Calculated properties

PBEsol run on NbN (Fm-3m) finished: cell volume per atom = 10.4 Å³/atom [experiment: volume 10.57 Å³/atom (diffraction)]
PET-OMAD-S (machine-learned potential) run on BaCaF2Cl2 (R-3m), at 4 GPa finished: cell volume per atom = 21.0 Å³/atom
optB88-vdW run on β-MoSi2 (P6222) finished: cell volume per atom = 13.7 Å³/atom [experiment: MoSi2 (I4/mmm): volume 13.42 Å³/atom (diffraction)]
PBEsol run on calcium bismuth oxide (CaBiO₃) (P2₁/c, no. 14) finished: cell volume per atom = 14.3 Å³/atom
PBE+D3(BJ) run on Ge₄S₇Se (P3m1, no. 156), biaxially strained by +3% in the (0001) plane finished: cell volume per atom = 20.3 Å³/atom
rev-vdW-DF2 run on Cd₈S₂Se₅Te (Pm, no. 6) finished: cell volume per atom = 23.2 Å³/atom
PET-MAD-S 1.6 (machine-learned potential) run on CsKAgInCl6 (P4/nmm) finished: cell volume per atom = 28.4 Å³/atom
PET-MAD-S 1.6 (machine-learned potential) run on SnSi₇C₈ (P3m1, no. 156) finished: cell volume per atom = 11.1 Å³/atom